We ran DFT (r2SCAN) on AuIn [P63/mmc] and found that its 300 K lattice-scattering resistivity in the basal plane is 10.53 μΩ-cm, its phonon-limited electrical resistivity ρ<sub>c</sub> at 300 K is 14.33 μΩ-cm, its electron-phonon coupling constant λ is 0.667 and its mean free path of electrons at 300 K is 9.042 nm.

When ordered MgSe<sub>0.5</sub>Te<sub>0.5</sub> [R-3m] is calculated with TASK, the conduction-band effective mass is 0.30 m_0.

When Mg2PbGeN4 [Pmn21] is calculated with DFT (LDA) (remark: doubtful), the hole eff. mass (directional harmonic avg.) is 0.768 m_0.

When Ni2Ga2Sn [P-3m1] is calculated with DFT (r2SCAN), the lattice parameter along the a axis is 4.247 Å, the cell parameter along the c axis is 4.858 Å, the density ρ is 8.216 g cm⁻³, the mean nearest-neighbour distance is 2.408 Å, the shortest Ni nearest-neighbour distance is 2.371 Å and the maximum first-shell Ni–neighbour separation r<sub>max</sub> is 2.833 Å.

We ran hybrid DFT (HSE06) on Bi4SeTe5 [R-3m] and found that its calculated energy gap is 0.7 eV.

We ran DFT (PBEsol) on AuY<sub>4</sub>Zn [P4/mmm] and found that its lowest optical-branch frequency at the BZ center (negative for an imaginary mode) is 53.56 1/cm.

When ordered Sc<sub>0.25</sub>In<sub>0.5</sub>Al<sub>0.25</sub>N [R-3m] is calculated with vdW-DF-cx, the formation energy per atom is -0.9 eV atom⁻¹.

When LuO<sub>7</sub>ScTi<sub>2</sub> [C2] is calculated with DFT (PBEsol), the formation energy per atom is -3.4 eV atom⁻¹.

When AlAuS<sub>2</sub> [Pccm] is calculated with PET-OMat-S+D3(BJ) (machine-learned potential), the incompressibility is 28 GPa.

We ran DSH on ordered YAl<sub>0.5</sub>In<sub>0.5</sub>Br<sub>4</sub> [P-1] and found that its calculated energy gap is 3.3 eV.

We ran rSCAN on NV<sub>2</sub>Zr [P4/nmm] and found that its electronic density of states near the Fermi level (within about 0.2 eV) is 0.812 states/eV per atom.

When Cu<sub>2</sub>RuSc<sub>2</sub> [I4/mmm] is calculated with DFT (r2SCAN), the atomic volume is 16 Å^3/atom.

When Ag<sub>8</sub>Re [I4/mmm] is calculated with r2SCAN+rVV10, the formation energy per atom is 0.4 eV atom⁻¹.

When Pb<sub>3</sub>S<sub>2</sub>Se<sub>2</sub>Zn [Pmm2] is calculated with DFT (PBEsol), the lowest optical-branch frequency at the BZ center (negative for an imaginary mode) is -114.9 1/cm.

When YScC [P2/m] is calculated with DFT (r2SCAN) (remark: without LO-TO splitting), the highest-frequency Γ mode without LO–TO splitting is 544 1/cm.

When S<sub>2</sub>Zr [R-3m] (+3% biaxial strain in (0001), no Poisson relaxation) is calculated with vdW-DF2, the strain energy is 19.64 meV per atom and the average in-plane stress (tensile positive) is 3.881 GPa.

We ran PET-OMAD-S (machine-learned potential) on NaCuC2 [P4/mmm] (+2% biaxial strain in the (110) plane) and found that its strain energy is 10.02 meV per atom and its average in-plane stress (tensile positive) is 4.499 GPa.

When CuGaNi [Amm2] is calculated with HSE12s, the atomic volume is 14 Å^3/atom.

We ran DFT (PBEsol) on Cu<sub>3</sub>GaO<sub>6</sub>Sc<sub>2</sub> [C2/m] (remark: doubtful: it relaxed to a cell whose proportions differ from the given one's by over 8%) and found that its incompressibility is 152 GPa.

We ran PBE0 on ordered ZnS<sub>0.25</sub>Se<sub>0.25</sub>Te<sub>0.5</sub> [I-42m] and found that its calculated energy gap is 2.5 eV.

When Cs2GeF2Cl4 [I4/mmm] is calculated with AM05, the calculated energy gap is 3.1 eV.

We ran DFT (r2SCAN) on bcc Au and found that its atomic volume is 18 Å^3/atom. Measurements on Au (Fm-3m) find a volume of 16.88 Å³/atom (293 K, diffraction).

When HfN<sub>6</sub>Ti<sub>2</sub>Zr<sub>3</sub> [P-3m1] is calculated with N12, the atomic volume is 11 Å^3/atom.

When Hg<sub>2</sub>S<sub>2</sub>Se<sub>2</sub>Si [P1] is calculated with DFT (r2SCAN), the conduction-band effective mass is 0.19 m_0.

When shirokshinite (K<sub>0.5</sub>Na<sub>0.5</sub>MgSi<sub>2</sub>O<sub>5</sub>F) (uniaxial [100] strain of -4.5%) is calculated with DFT (r2SCAN), the lowest optical-branch frequency at the BZ center (negative for an imaginary mode) is 77.97 1/cm, the relative permittivity ε<sub>r</sub> (electronic contribution, averaged over directions) is 2.375 and the direction-averaged n(0) is 1.541.

When SnW<sub>3</sub> [Pm-3n] is calculated with DFT (r2SCAN), the atomic volume is 17 Å^3/atom.

When ordered TlCd<sub>0.5</sub>Zn<sub>0.5</sub>F<sub>3</sub> [P4/mmm] is calculated with DFT (PBEsol), the relative permittivity ε<sub>r</sub> (electronic contribution, averaged over directions) is 3.393, the direction-averaged n(0) is 1.842, the double refraction (n<sub>e</sub> − n<sub>o</sub>) is 0.003 and the lowest optical-branch frequency at the BZ center (negative for an imaginary mode) is -37.89 1/cm.

We ran DFT (LDA) on In4Al3P6As [R3m] and found that its calculated direct band gap is 1.035 eV.

We ran DFT (r2SCAN) on AlBiIn<sub>4</sub>P<sub>4</sub> [Imm2] (remark: without LO-TO splitting) and found that its highest-frequency Γ mode without LO–TO splitting is 388 1/cm.

When CoIr<sub>2</sub>Ni [C2/m] (uniaxial [100] strain of +1.5%) is calculated with DFT (r2SCAN), the magnetic moment per atom is 1.0 μ_B/atom.

When InO<sub>4</sub>ScZn [R3m] is calculated with DFT (r2SCAN), the conduction-band effective mass is 0.28 m_0.

When Rh4Ga3Ge [P4/mmm] is calculated with DFT (PBEsol), the density ρ is 10.59 g cm⁻³, the mean nearest-neighbour distance is 2.600 Å, the lattice parameter along the a axis is 2.930 Å, the cell parameter along the c axis is 12.66 Å and the mean first-shell distance at the Rh site is 2.718 Å.